Calculated properties

half-Heusler LaPdBi by r2SCAN (remark: without LO-TO splitting) -> top zone-centre optical mode 125 1/cm
cubic Ta3W intermetallic [Pm-3n] by PBEsol -> DOS within ~0.2 eV of EF 1.174 states/eV per atom
CsLiS [R-3m] by PBEsol (remark: without LO-TO splitting) -> top zone-centre optical mode 423 1/cm
orthorhombic ScAgGa intermetallic [Amm2] by r2SCAN -> cell length a 3.195 angstrom, unit-cell parameter b 4.468 angstrom, cell length c 7.733 angstrom, ρ 6.696 g/cm3, ⟨dNN⟩ 2.728 angstrom, average bond length from Ga to its 3 closest atoms 2.579 angstrom
monoclinic zirconium tantalum vanadium silicide (ZrTa2VSi2) [Cm] by MACE-MPA-0 (machine-learned potential) -> heat of formation -0.50 eV per atom
trigonal AsSeCl [P3m1], ε_biax = +3% in the (0001) plane by LDA -> average volume per atom 23.3 A^3/atom
monoclinic Y2AuZn intermetallic [Pm] by MACE-MPA-0 (machine-learned potential) (remark: doubtful; without LO-TO splitting) -> top zone-centre optical mode 139 1/cm
trigonal hafnium zirconium molybdenum nitride (HfZr4MoN6) [P3m1] by WC (remark: doubtful: it includes the strain energy of another functional's geometry) -> heat of formation -1.81 eV per atom
LiYSe2 [P4/mmm] by r2SCAN -> heat of formation -1.90 eV per atom
hexagonal Ta3CN2 [P-62m] by TM -> DOS within ~0.2 eV of EF 0.472 states/eV per atom
VB2 [R-3m] by rSCAN -> DOS within ~0.2 eV of EF 0.186 states/eV per atom
tetragonal beryllium silver titanium selenide (BeAg2TiSe4) [I-4], at a pressure of 3 GPa by HSE06 -> theoretical Eg^dir 2.345 eV
Mg5SSe4 [Immm], +1.2% uniaxial strain along [010] by PBEsol -> elastic strain energy 0.950 meV atom⁻¹, tension-positive uniaxial stress 1.305 GPa
Na5Li3S4 [Pm] by HSE06 -> ρ 1.931 g/cm3, ⟨dNN⟩ 2.564 angstrom, cell length a 6.838 angstrom, unit-cell parameter b 4.155 angstrom, cell length c 8.023 angstrom, cell angle beta (conventional cell) 95.26 degrees
trigonal CsK5Bi2 intermetallic [P3m1] by r2SCAN -> heat of formation -0.50 eV per atom
ε-Cu3Sn [Pmmn] by r2SCAN -> cell length a 4.280 angstrom, unit-cell parameter b 5.477 angstrom, cell length c 4.788 angstrom, ρ 9.153 g/cm3, ⟨dNN⟩ 2.609 angstrom, minimum first-shell distance around Cu 2.578 angstrom [lab value: a = 4.32, b = 5.49, c = 4.74 Å (diffraction, on the paper's own axes), density 8.9 g/cm³ (orthorhombic Cu3Ti type)]
rhombohedral BaSrCuZn intermetallic [R3m], at the lattice parameters of BaSrPtZn by HSE06 (remark: doubtful) -> avg. Fermi velocity vF 4.705 10⁵ m/s
Sr3BrCl5 [Amm2] by r2SCAN -> softest optical mode frequency at q = 0 (negative if unstable) 44.86 1/cm, average high-frequency dielectric constant 3.041, long-wavelength refractive index n∞ averaged over polarisation directions 1.744
rhombohedral tungsten sulfide (WS2) [R-3m] by r²SCAN+D3(BJ) -> average volume per atom 17.9 A^3/atom [lab value: WS2 (R3m): volume 17.74 Å³/atom (diffraction)]
Mg2Sc2MoWO8 [C2/m] by r²SCAN+D3(BJ) (remark: not the ground state; doubtful: a reported test of magnetic order or of stability may not show what is said of it) -> maximum atom-resolved spin moment 1.556 μ_B
rhombohedral rubidium iridium selenide (RbIrSe2) [R-3m] by r2SCAN -> theoretical Eg^dir 1.391 eV
CoNi5 [P-62m] by PBEsol+SOC -> DOS within ~0.2 eV of EF 1.517 states/eV per atom, maximum atom-resolved spin moment 1.786 μ_B, maximum magnitude of the site-projected orbital moment 0.074 μ_B
monoclinic NaLiClI [Cc] by PET-OMat-S (machine-learned potential) -> heat of formation -1.63 eV per atom
rhombohedral cadmium mercury beryllium telluride (Cd2HgBe2Te5) [R3m] by vdW-DF-cx (remark: doubtful: it includes the strain energy of another functional's geometry) -> heat of formation -0.21 eV per atom